Simulation summary

Formula  Space group  System  Method  Remark  Result  observed
Mg-Y-Ag compound Mg2YAg  F-43m  -  DFT (LDA)  -  elastic constant C44 41.88 GPa; Poisson's ratio (Hill average) 0.309; longitudinal speed of sound in a polycrystal 4.488 km/s; transverse speed of sound in a polycrystal 2.360 km/s; elastic Debye temperature 286.2 K  -
YGaAl3N5  Imm2  on the lattice of InGaAl3N5  DFT-PBEsol  without LO-TO splitting  highest zone-center phonon frequency 798 cm-1  -
Lu3InS6  R3  -  DFT-PBEsol  -  hole mass (harmonic mean over directions) 0.559 m_e; shear modulus (Hill average) 27.51 GPa; Young's modulus (Hill average) 74.06 GPa; elastic constant C11 119.1 GPa; elastic constant C12 68.19 GPa  -
TiCu2Al  Fm-3m  +1% biaxial strain in the (110) plane  HISS  -  calculated band gap 0.00 eV  -
SrAg6F8  R-3  -1.5% uniaxial strain along [1-100]  PET-MAD-S 1.6 (machine-learned potential)  -  volume 15.6 Å³/atom  -
hexagonal cadmium(II) selenide  -  under uniaxial strain of +0.75% in the [11-20] direction  bond-order (force field)  -  volume 27.7 Å³/atom  unstrained CdSe (P63mc): volume 28.05 Å³/atom (diffraction)
TiRu3  Pm-3m  -  GAM  -  formation energy -0.13 eV/atom  -
Zr-Au-Zn compound ZrAuZn4  P6/mmm  -  HSE12s+SOC  -  calculated band gap 0.00 eV  -
Si2GeSn  Cm  under uniaxial strain of -1.5% in the [010] direction  HSE12s  -  calculated smallest direct gap 0.692 eV  -
Re-Ni compound ReNi2  Cmcm  -  DFT (LDA)  -  calculated band gap 0.00 eV  -
Ca-Au-Ag compound CaAuAg3  I4mm  -  DFT-r2SCAN  -  volume 21.5 Å³/atom  -
YCuAl5  P4/mmm  -  MACE-MPA-0 (machine-learned potential)  -  lowest optical phonon at the zone centre (negative if imaginary) 123.8 cm⁻¹  -
Y2C3N6  C2/m  under biaxial strain of +1.2% in the (001) plane  DFT-r2SCAN  -  static dielectric constant 10.9  -
Zn6HgSe3Te4  R3m  -  MACE-MPA-0 (machine-learned potential)  -  bulk modulus 46 GPa  -
Hg2GeTe4  I-4  +3.38% shear strain between [001] and [100]  rev-vdW-DF2  without LO-TO splitting  highest zone-center phonon frequency 212 cm-1  -
Sn3Ge3S2Se2Te2  Cm  -  DFT-PBEsol  doubtful: differences from other cells or methods may come from unequal k-meshes, smearings or other settings  lowest optical phonon at the zone centre (negative if imaginary) -33.40 cm⁻¹  -
Rb2MgC2O6  R-3m  -  DFT-PBEsol  -  static dielectric constant 6.7  -
Zr-Ag-Au-In compound Zr8AgAuIn2  C2/m  under biaxial strain of +2% in the (001) plane  DFT-PBEsol  without LO-TO splitting  highest zone-center phonon frequency 210 cm-1  -
zirconium vanadium chromium germanide Zr4V3CrGe4  C2/m  -  SevenNet-0 (machine-learned potential)  -  shear modulus (Hill average) 39.03 GPa; Young's modulus (Hill average) 107.2 GPa; highest zone-centre vibration of the computed cell 286.5 cm⁻¹; Poisson's ratio (Hill average) 0.373; longitudinal speed of sound in a polycrystal 5.233 km/s; transverse speed of sound in a polycrystal 2.355 km/s  -
Ba2Lu2AgAuSe2Te4  Amm2  -  DFT-r2SCAN  -  hole mass (harmonic mean over directions) 0.308 m_e  -
GaSbNP  P3m1  same cell size and shape as GaAlNP  DFT-PBEsol  without LO-TO splitting  highest zone-center phonon frequency 632 cm-1  -
NbW2Si6  C222  -  r2SCAN+rVV10  -  formation energy -0.36 eV/atom  -
LaHS2  P21/m  -2% uniaxial strain along [100]  DFT-r2SCAN  -  energy relative to the unstrained cell 1.790 meV/atom; uniaxial stress, positive in tension -1.264 GPa  -
Pb2Sn2SeSTe2  P2/m  -  DFT-PBEsol  -  elastic Debye temperature 215.1 K  -
tantalum tungsten molybdenum silicide TaWMo2Si8  Pmmm  -  DFT-r2SCAN  -  volume 13.6 Å³/atom  -
gallium aluminum phosphide Ga2AlP3  Cmc21  -  PET-OMat-S (machine-learned potential)  -  volume 20.9 Å³/atom  -
LiZrIrSn  F-43m  -  DFT-PBEsol  -  volume 16.5 Å³/atom  -
RbLiTl2BrCl3  Pm  -  DFT-PBEsol  -  formation energy -1.37 eV/atom  -
Al5N4As  I-4m2  -  DFT (LDA)  doubtful: it includes the strain energy of another functional's geometry  formation energy -1.40 eV/atom  -
Y3Ag4InO8  R-3m  -  DFT-r2SCAN  -  mean electron effective mass 0.56 m_e  -
Hg4ZnSe2Te3  R3m  -  PET-OMat-S (machine-learned potential)  -  formation energy -0.22 eV/atom  -
VPd2  Immm  -  DFT-r2SCAN  -  density of states within about 0.2 eV of the Fermi level 0.803 states/eV per atom; mean Fermi velocity 4.176 10⁵ m/s; Drude plasma energy (mean over directions) 5.544 eV; resistivity times mean free path, ρλ (mean over directions) 7.556 10⁻¹⁶ Ω m²  -